Crystal	Symmetry	Case	Theory	Remark	Computed band-gap energy [eV]	measured
ZrTi3O8	P-4m2	-3.6% biaxial strain in the (110) plane, other dimensions held	DFT-HSE06	-	3.56	-
LaAgZn	P-6m2, #187	-	revPBE+D3(BJ)	-	0.00	-
Cd3SSeTe	P3m1, #156	+1.5% biaxial strain parallel to (0001)	PBEsol0	-	1.22	-
t-hafnium oxide	-	+3% biaxial strain in (001), no Poisson relaxation	PBE0@PBE	-	6.81	HfO2 (phase not stated): band gap 6.0 eV (gate dielectric)
CaCd2As2	P-3m1, #164	-	PBEsol0	-	1.56	-
wurtzite cadmium telluride	-	-	DFT-PBEsol	-	0.71	CdTe (P63mc): band gap 1.47 eV (film, UV-Vis absorption)
AgFeMnO4	Imma	-	DFT-PBEsol	not the ground state	0.00	-
cubic Laves phase Au2Pb	-	+1.6% biaxial strain in (001), no Poisson relaxation	DFT-PBEsol	-	0.00	unstrained Au2Pb (Fd-3m): band gap 0 eV (a metal, no gap)
Al3PAs2	I-4m2, #119	uniaxial strain ∥ [001]: +1.2%	DFT (LDA)	-	1.33	-
CaCl2 (calcium chloride)	Fm-3m, #225	+2% biaxial strain parallel to (001)	GW (G₀W₀@PBE)	-	7.70	unstrained CaCl2 (Pnnm): band gap 10.5 eV (single crystal, XPS and quantum yield)
Ta2O5 (tantalum pentoxide)	Cmmm, #65	-	mBJ	-	3.54	Ta2O5 (phase not stated): band gap 4.0 eV (n-type)
Ta2ZnGe	Pmmm, #47	-	RPBE	-	0.00	-